First-principles data

Crystal & Space group & Case & Method & Computed Eg [eV] & expt. \\
\hline
CsLi2N & P1 & - & r2SCAN meta-GGA & 1.03 & - \\
Ga3AlPAs3 & P3m1 & +2% biaxial strain in the (0001) plane, other dimensions held & PBE0 & 2.05 & - \\
La2Au3Ga & Pmm2 & - & HSE06 hybrid DFT & 0.00 & - \\
Au2AgIn2Sn & P-4m2 & -2.25% biaxial strain in the (001) plane & HSE06 hybrid DFT & 0.00 & - \\
Cs2CaI4 & I4/mmm & - & r2SCAN meta-GGA & 4.19 & - \\
Au2Cu3In & P-62m & - & HISS & 0.00 & - \\
MgZrIrIn & F-43m & -1.5% (001) biaxial strain & r2SCANh & 1.25 & - \\
Pb2AlNbO6 & Fm-3m & - & N12-SX & 3.84 & - \\
BiSeI & P63mc & - & vdW-DF-cx & 1.45 & BiSeI (Pnma): band gap 1.29 eV (powder, diffuse reflectance) \\
Sr2MgZn & P4/mmm & - & HISS & 0.00 & - \\
ZrNb2C & Cmmm & - & PBEsol+DMFT & 0.00 & - \\
Hf4Al2CF & P-3m1 & - & HISS+SOC & 0.00 & - \\